AgCuCl2 [P3m1] by GFN1-xTB (tight binding) → average volume per atom 23.7 A^3/atom
ZrO2 [P4_2/nmc] by SevenNet-l3i5 (machine-learned potential) → energy difference ΔE with respect to the fluorite structure -28.08 meV/atom
NbTi2MoS8 [P-6m2] by PBE+D3(BJ) → average volume per atom 18.1 A^3/atom
NaSbBr2Cl2 [Pm], +1% equibiaxial strain in (100) by PBE+D3(BJ) → average volume per atom 29.9 A^3/atom
GaAl2 [I4/mmm] by PBE → lowest zone-center optical phonon frequency (negative if imaginary) 80.37 cm⁻¹
Cr3Fe3Ga2C2 [P-4m2] by r2SCAN (remark: doubtful: it includes the strain energy of another functional's geometry) → formation energy per atom 0.07 eV per atom
CoAl [R-3m], AFM, alternating (10-11) planes by PBE → average volume per atom 12.2 A^3/atom
AgSb2AlS5 [P3m1] by rev-vdW-DF2 → average volume per atom 20.9 A^3/atom
CuBS2 [I-42d], +1% equibiaxial strain in (001) by GLLB-SC → calculated band gap 2.94 eV; vs measured: CuBS2 (I-42d): optical gap 3.61 eV (at an unstated temperature, by diffuse reflectance, on a powder)
Au2CdSnS4 [I-42m] by PBEsol+D3 → calculated band gap 0.00 eV
CrVS4 [Imma], at 2 gigapascals by HSE06 → calculated band gap 0.00 eV
CdZn3S3Se [R3m], -1.5% uniaxial strain along [0001] by PBEsol (remark: without LO-TO splitting) → maximum zone-center phonon frequency (no LO-TO splitting) 308 cm⁻¹